Calculations on ScTaRu2 (Fm-3m) with r2SCAN+rVV10 yield a net spin moment of 0.00 μB per atom. With r²SCAN, we obtain for a Co_i center in Fe5B2 (Cmmm) (remark: with one B atom pushed out of its site) an excess volume of the cell with one added Co atom over the pristine cell of 16.1 Å^3. Calculations on α-MoO3 (Pnma) with r2SCAN+D4 yield an atomic volume of 12.6 Å³/atom. As measured, it has a volume of 12.69 Å³/atom (diffraction). With r2SCAN+rVV10, we obtain for C4S2F12 (P21/c) a net spin moment of 0.00 μB per atom. With DD-r2SCANH with spin-orbit coupling, we obtain for beta-GaSe (P63/mmc) a theoretical band gap Eg of 2.22 eV. Measurements on it find a band gap of 2.0 eV. Calculations on Sc4AsS2 (Pnma) with r²SCAN yield a ρ_calc of 3.99 g cm⁻³, a formation energy with respect to competing phases of 14 meV per atom, a cohesive energy (E_coh) of 5.23 eV per atom and a DOS at the Fermi level of 0.49 per eV per atom. Calculations on Zn2MnPd2O8 (C2/m) with r2SCAN+U yield a shear modulus G of 32 GPa and an E-modulus of 89 GPa. Calculations on monoclinic RbTaO3 with r2SCAN+rVV10 yield a net spin moment of 0.00 μB per atom. Calculations on ScHfRu2 (Fm-3m) with r2SCAN+rVV10 yield a ρ_calc of 10.81 g cm⁻³, a formation energy with respect to competing phases of -9 meV per atom, a cohesive energy (E_coh) of 6.83 eV per atom and a DOS at the Fermi level of 0.42 per eV per atom. Calculations on Ca3Ga2S6 (R-3m) with r²SCAN yield a clamped-ion permittivity ε∞ computed with the r2SCAN functional of 5.06. With r²SCAN, we obtain for the (11-20) surface of CdZn4Te5 (P3m1) a γ_surf of 0.24 J/m2. Calculations on IrSb6O12 (R-3) with r²SCAN yield a net spin moment of 0.00 μB per atom.